{"formula": "MgGa2GeN4", "sg": "Pmn21", "xc": "r2SCAN", "atomic volume [Å³/atom]": 11.5}
{"formula": "strontium zinc phosphide (Sr3Zn2P4)", "sg": "C2/m, no. 12", "xc": "r2SCAN", "atomic volume [Å³/atom]": 22.9}
{"formula": "Ta-W compound Ta5W4", "sg": "I4/mmm, no. 139", "xc": "r2SCAN", "atomic volume [Å³/atom]": 16.9}
{"formula": "rocksalt HfN", "xc": "PBEsol", "atomic volume [Å³/atom]": 11.4, "experimental value": "volume = 11.53 Å³/atom (diffraction)"}
{"formula": "NaSrHfSbO6", "sg": "F-43m", "xc": "r2SCAN", "atomic volume [Å³/atom]": 13.0}
{"formula": "calcium gallium tin nitride (Ca2GaSnN)", "sg": "P2_1/m, no. 11", "xc": "HSE06", "atomic volume [Å³/atom]": 22.5}
{"formula": "Mg2B2O5", "sg": "P-1, no. 2", "xc": "HSE06", "atomic volume [Å³/atom]": 9.5, "experimental value": "volume = 9.52 Å³/atom (296 K, diffraction)"}
{"formula": "Na3SbO4", "sg": "P2/c, no. 13", "xc": "r2SCAN", "atomic volume [Å³/atom]": 12.1, "experimental value": "volume = 12.21 Å³/atom (diffraction)"}
{"formula": "In2TeS4", "sg": "I4/m, no. 87", "xc": "HSEsol", "atomic volume [Å³/atom]": 25.5}
{"formula": "α-CaAlF5", "sg": "C2/c, no. 15", "xc": "r2SCAN", "atomic volume [Å³/atom]": 13.1, "experimental value": "volume = 13.09 Å³/atom (diffraction)"}
{"formula": "barium strontium molybdenum oxide (Ba3SrMo4O16)", "sg": "P1, no. 1", "xc": "r2SCAN+U", "atomic volume [Å³/atom]": 16.2}
{"formula": "pyrophanite (MnTiO3)", "sg": "R-3, no. 148", "xc": "r2SCAN+U", "atomic volume [Å³/atom]": 10.9, "experimental value": "volume = 10.89 Å³/atom (diffraction)"}
{"formula": "lutetium gallium oxide (LuGaO3)", "sg": "P6_3cm, no. 185", "xc": "HSE06", "atomic volume [Å³/atom]": 11.9}
{"formula": "yttrium germanide (Y2Ge)", "sg": "P-62m, no. 189", "xc": "r2SCAN", "atomic volume [Å³/atom]": 25.9}
{"formula": "sodium barium ruthenium oxide (NaBa3Ru2O9)", "sg": "P6_3/mmc, no. 194", "xc": "r2SCAN", "atomic volume [Å³/atom]": 14.4, "experimental value": "volume = 14.40 Å³/atom (293 K, diffraction)"}
{"formula": "K3Nb8O10F4", "sg": "P4mm, no. 99", "xc": "r2SCAN", "atomic volume [Å³/atom]": 15.0}
{"formula": "Ag2GeS3", "sg": "Cmc2_1, no. 36", "xc": "HSE06", "atomic volume [Å³/atom]": 22.7, "experimental value": "volume = 22.06 Å³/atom (diffraction)"}
{"formula": "Li2ZnGeSe4", "sg": "I-4, no. 82", "xc": "r2SCAN", "atomic volume [Å³/atom]": 23.4, "experimental value": "Li2ZnGeSe4 (Pc): volume = 23.15 Å³/atom (296 K, diffraction)"}
{"formula": "UO2F2", "sg": "R-3m, no. 166", "xc": "HSE06+D3", "atomic volume [Å³/atom]": 15.4, "experimental value": "volume = 16.03 Å³/atom (diffraction)"}
{"formula": "ScCoRu", "sg": "Cmcm", "xc": "r2SCAN", "atomic volume [Å³/atom]": 15.0}
{"formula": "cubic antiperovskite Mg3AsN", "xc": "HSEsol", "atomic volume [Å³/atom]": 14.6}
{"formula": "U-Co compound UCo", "sg": "I2_13, no. 199", "xc": "r2SCAN", "atomic volume [Å³/atom]": 15.3, "experimental value": "volume = 16.05 Å³/atom (diffraction)"}
{"formula": "Ca10(PO4)6Se", "sg": "P-3, no. 147", "xc": "r2SCAN", "atomic volume [Å³/atom]": 13.0, "experimental value": "volume = 13.04 Å³/atom (diffraction)"}
{"formula": "yttrium molybdenum nitride (YMoN2)", "sg": "P-1, no. 2", "xc": "r2SCAN", "atomic volume [Å³/atom]": 12.0}
{"formula": "CsAg(NO3)2", "sg": "C2/m, no. 12", "xc": "r2SCAN+rVV10", "atomic volume [Å³/atom]": 14.9}
{"formula": "G-phase Mg6Ni16Ge7", "xc": "r2SCAN", "atomic volume [Å³/atom]": 12.9}
{"formula": "CuHgInTe3", "sg": "Cm", "xc": "HSE06+D3", "atomic volume [Å³/atom]": 30.4}
{"formula": "bismuth scandium oxide (BiScO4)", "sg": "Cmmm, no. 65", "xc": "HSE06", "atomic volume [Å³/atom]": 12.7}
{"formula": "ruthenium iron silicide (Ru2FeSi)", "sg": "Fm-3m, no. 225", "xc": "r2SCAN", "atomic volume [Å³/atom]": 12.7}
{"formula": "Zr8GeSi7", "sg": "P-1", "xc": "r2SCAN", "atomic volume [Å³/atom]": 17.8}
{"formula": "barium iridium oxide (Ba2Ir3O8)", "sg": "C2/m, no. 12", "xc": "r2SCAN", "atomic volume [Å³/atom]": 15.1}
{"formula": "zinc beryllium oxide (Zn2BeO3)", "sg": "Cmc2_1, no. 36", "xc": "r2SCAN+rVV10", "atomic volume [Å³/atom]": 9.8}